ZnMgGe2O6 [R3, rhombohedral], under uniaxial strain of +1.2% in the [11-20] direction by GGA-PBEsol → lattice constant c 13.80 Å, volumetric mass density 5.543 g/cc, mean nearest-neighbor separation 1.905 Å, shortest Zn–neighbor distance in the first coordination shell 1.988 Å, longest Zn bond length in the first coordination shell 1.999 Å, mean transverse normal strain -0.338 %
TlAgLu2 [Fm-3m, cubic], at a pressure of 3 GPa by GGA-PBEsol → computed Eg 0.00 eV
PdSe [P6_3/mmc, hexagonal] by LAK → volume per atom 19.7 Å³/atom [lab value: PdSe (P42/mbc): volume = 19.50 Å³/atom (153 K, diffraction)]
NbTaK2O6 [R3m, rhombohedral], ε_biax = -1.5% in the (0001) plane by r²SCAN → effective mass of electrons 0.48 m0
Fe2Co3Ni3 [P-4m2] by GGA-PBEsol → a-axis lattice constant 3.506 Å, lattice constant c 6.877 Å, volumetric mass density 9.124 g/cc, mean nearest-neighbor separation 2.448 Å
CdPbSe2 [R-3m, rhombohedral] by SevenNet-l3i5 (machine-learned potential) → second-order elastic constant C44 24.88 GPa, VRH Poisson's ratio 0.340, longitudinal sound velocity vl (polycrystalline) 3.405 km s⁻¹, polycrystalline transverse sound velocity 1.678 km s⁻¹, Debye temperature from elastic constants 187.8 K
Al2Cu2Ag2Au3 [P3m1, trigonal], at a pressure of 4.5 GPa by PET-OMat-S (machine-learned potential) → volume per atom 15.3 Å³/atom
AlGa3As4 [Pmm2, orthorhombic], under biaxial strain of +2% in the (100) plane, other dimensions fixed by HSE06@PBE → computed minimum direct band gap 1.164 eV [lab value: Ga0.75Al0.25As (alloy, F-43m): band gap = 1.81 eV (film, 300 K, direct, reflectivity)]
AlCuPtRh [F-43m, cubic], at a pressure of 3 GPa by SevenNet-0 (machine-learned potential) → volume per atom 13.8 Å³/atom
BiPd2Y2Sb [R3m, rhombohedral] by PET-OMat-S (machine-learned potential) → E_form -1.02 eV/atom
AlGaPSb [R3m, rhombohedral], ε_biax = +1% in the (0001) plane by MACE-MPA-0 (machine-learned potential) → lowest optical phonon frequency at Γ (imaginary shown as negative) 69.82 cm^-1
WHfSi4 [Amm2, orthorhombic] by r²SCAN → density of states N(E) averaged over approximately EF ± 0.2 eV 0.428 states/eV per atom
η-Cu2In [P63/mmc] by GGA-PBEsol → density of states N(E) averaged over approximately EF ± 0.2 eV 0.173 states/eV per atom
Nb3TaN4 [C2/m, monoclinic] by SCAN → density of states N(E) averaged over approximately EF ± 0.2 eV 0.361 states/eV per atom
PtCoHf2Si4 [Pm, monoclinic] by LDA → volume per atom 15.0 Å³/atom
spinel CdCr2Se4 [Fd-3m], -1% uniaxial strain along [111] by GGA-PBE → volume per atom 22.8 Å³/atom [lab value: unstrained CdCr2Se4 (Fd-3m): volume = 22.12 Å³/atom (diffraction)]
GaIn2Cu3Se6 [P-4m2, tetragonal] by revPBE+D3(BJ) (remark: without LO-TO splitting) → highest Γ-point phonon frequency 241 cm^-1
L12 LaSn3 [Pm-3m] by GGA-PBE → a-axis lattice constant 4.820 Å, volumetric mass density 7.341 g/cc, mean nearest-neighbor separation 3.408 Å [lab value: a = 4.782 Å (ordered Cu3Au type)]
MoWN2 [P-3m1, trigonal], under uniaxial strain of +3% in the [1-100] direction by PET-OMAD-S (machine-learned potential) → E_strain 9.997 meV per atom, uniaxial stress (tension positive) 10.72 GPa
Mg3Pd2 [P-3m1, trigonal] by GGA-PBEsol → lowest optical phonon frequency at Γ (imaginary shown as negative) 113.8 cm^-1
YLaTe6 [Amm2, orthorhombic], ε_biax = +2.4% in the (001) plane by GGA-PBE (remark: doubtful) → density of states N(E) averaged over approximately EF ± 0.2 eV 0.324 states/eV per atom
InAl2BN4 [P3m1] by LDA → effective mass of electrons 0.32 m0
AlCu2ScO4 [P-3m1, trigonal], in the ScCu2GaO4 lattice by HSE06 → computed Eg 3.11 eV
epsilon-MoO3, under uniaxial strain of +0.8% in the [010] direction by r2SCAN+rVV10 → E_strain 0.591 meV per atom, uniaxial stress (tension positive) 1.941 GPa